First-principles data

CdPbTeO6 (P321)
functional: r²SCAN
bulk modulus: 131 GPa

SnCr3N (P-4m2)
functional: r²SCAN
bulk modulus: 116 GPa

silicon carbide (R-3m)
functional: r²SCAN
bulk modulus: 222 GPa
experiment: SiC (zinc blende (3C, beta), F-43m): bulk modulus = 225 GPa (quoted earlier experiment)

MgNaSF (Pnma)
functional: r²SCAN
density: 2.35 g/cm³
energy above competing phases: 76 meV/atom
cohesive energy: 3.93 eV/atom

HfPd5Mg6Br36 (P321)
functional: HSE
computed band gap: 2.10 eV

Hf7In2N8 (R-3m)
functional: r²SCAN
net moment: 0.00 μB/atom

AuFe8B8 (Immm)
functional: r²SCAN
net moment: 0.93 μB/atom

Mn2HfN (P4/nmm), point defect Va_N^{0}
functional: r²SCAN
change of the net moment by a vacancy: 0.30 μB